| formula | symmetry | system | measured | method | remark | result |
|---|---|---|---|---|---|---|
| ZrRhPdAu | Pmmm | under uniaxial strain of +0.8% in the [010] direction | - | PBEsol | - | average DOS within approximately ±0.2 eV of the Fermi level 0.194 states/eV per atom; average vF 3.641 10⁵ m/s; E_strain 0.615 meV per atom; stress along the uniaxial loading direction (positive for tension) 1.537 GPa |
| Ti2MoWGe4Si4 | C222 | - | - | r²SCAN | - | average DOS within approximately ±0.4 eV of the Fermi level 0.333 states/eV per atom |
| ordered Sn0.5Ge2.5C | Cmm2 | 4 GPa | - | PBEsol | doubtful: the cell's symmetry or starting geometry may have kept it from a lower structure; without LO-TO splitting | maximum zone-center phonon frequency (no LO-TO splitting) 555 1/cm |
| monoclinic Ag2CO3 | - | +1.5% biaxial (010) strain at constant perpendicular cell length | - | PBEsol | - | E_strain 2.380 meV per atom; avg. in-plane stress (+ = tension) 1.937 GPa |
| HfMoS3Te | P3m1 | - | - | HSE06 | doubtful: it includes the strain energy of another functional's geometry | formation energy from the elements -1.01 eV atom⁻¹ |
| TiSi2-type RuAl2 | - | under uniaxial strain of +1.5% in the [010] direction | unstrained RuAl2 (Fddd): band gap 0.3 eV (polycrystal, 95% dense, Arrhenius fit of resistivity above 500 K) | HISS | - | computed Eg 0.76 eV |
| Ca2VO3 | Immm | +1.6% strain along the [010] axis, no transverse cell relaxation | - | r²SCAN | - | magnetization M 0.00 μB/atom |
| InCdGaF6 | P312 | - | - | r²SCAN | - | unit-cell edge length a 5.607 Å; lattice constant c 5.639 Å; density 4.445 g cm⁻³; average nearest-neighbor distance ⟨dNN⟩ 2.034 Å; shortest center-to-vertex distance in the Ga coordination polyhedron 1.904 Å; longest Ga bond length in the first coordination shell 1.904 Å |
| La3YS6 | P3m1 | -0.5% biaxial strain in the (11-20) plane | - | PBEsol | - | softest optical mode frequency at q = 0 (negative if unstable) 59.06 1/cm; orientationally averaged electronic relative permittivity εr,∞ 7.445; zero-frequency electronic refractive index (directional average) 2.728 |
| La2C | P-3m1 | - | - | LDA+SOC | - | computed Eg 0.00 eV |
| YPb2SbO6 | C2/m | shear strain of +4.5% between the [001] and [010] directions | - | HSE06 | without LO-TO splitting | maximum zone-center phonon frequency (no LO-TO splitting) 756 1/cm |
| BaMg7O8 | P-6m2 | - | - | rigid-ion Morse (force field) | - | atomic volume 11.3 Å3/atom |
| SiTe2 | Ibam | ε_biax = +1.5% in the (001) plane | - | r2SCAN+D3(BJ) | - | atomic volume 35.7 Å3/atom |
| Sr6TiO8 | Fm-3m | - | - | HSE06+BSE | - | binding energy of the lowest Q = 0 exciton 1.437 eV; lowest bright exciton energy 3.502 eV; refractive index at 589 nm including excitonic effects 2.002 |
| FeRh2In | P4/mmm | 6 GPa | - | PBEsol | - | atomic volume 14.2 Å3/atom |
| Sc2MoB6 | P6/mmm | - | - | PBEsol | without LO-TO splitting | maximum zone-center phonon frequency (no LO-TO splitting) 869 1/cm |